## tetragonal NaCu2VO4 [I-42m], no spin
r2SCAN results
energy of formation: -1.69 eV per atom

## CsRbH2 [R-3m]
HSE06 results
calculated least direct gap: 3.46 eV

## orthorhombic WCl4 [Ccc2]
r2SCAN+U+rVV10 results
volume: 25.3 Å³ per atom

## orthorhombic LiBeF3 [Pnma]
r2SCAN results
density: 3.20 g/cm³
energy above competing phases: 194 meV/atom
cohesive energy: 4.79 eV/atom

## hexagonal Au2In2Bi [P63/mmc]
r2SCAN results
bulk modulus: 76 GPa

## orthorhombic La6NiAl2 [Immm]
r2SCAN results
volume: 30.6 Å³ per atom

## tetragonal TiMnFe2Co4 [I4/mmm]
r2SCAN results
largest atomic moment: 3.38 μB
magnetisation: 1.80 T
size of the spin polarisation at Fermi level: 50 %
lead of parallel spins over the best other order: 175 meV per magnetic atom

## 2H-BaMnO3 [P63/mmc]
r2SCAN+rVV10 results
volume: 13.3 Å³ per atom
measured: volume = 13.54 Å³/atom (diffraction)